Calculated properties

* L10 TiAl, (110) surface, film thickness 8.0 Å: WC calculated band gap 0.00 eV; vs observed: bulk TiAl (phase not stated): band gap 0 eV (metallic, no gap)
* orthorhombic ordered In<sub>0.5</sub>Ga<sub>0.5</sub>N [Pmc2<sub>1</sub>], (010) surface, film thickness 5.9 Å: DFT (PBEsol) electron affinity χ 4.37 eV
* LaCuOSe [P4/nmm], (100) surface, 4.1 Å film: DFT (PBE) IP 3.99 eV
* Mo2SSe3 [C2/m]: rVV10 calculated E<sub>g</sub>^dir 1.217 eV
* tetragonal sodium iron arsenide (NaFeAs) [P4/nmm], (100) surface, film thickness 3.9 Å: DFT-LDA (remark: doubtful) vacuum work function 3.50 eV; vs observed: NaFeAs (P4/nmm): work function 2.45 eV (on the (001) face, by laser photoemission, on a cleaved crystal)
* tetragonal ordered Al<sub>0.5</sub>Ga<sub>0.5</sub>As [P4/mmm]: r2SCAN+D3(BJ) volume 18.3 Å3/atom
* tetragonal ordered Sn<sub>0.5</sub>Si<sub>0.5</sub>C [I-42d], gallium substitutional on tin, 1-in-8 replacement: DFT (PBE) a-axis lattice constant 4.722 Å, lattice parameter c 9.295 Å, ΔV<sub>atom</sub>/V<sub>atom</sub> -1.179 %
* L12 TiZn<sub>3</sub> [Pm-3m]: r2SCAN meta-GGA electronic density of states near the Fermi level (within about 0.2 eV) 0.731 states/eV per atom, mean carrier speed at the Fermi energy 3.791 10⁵ m/s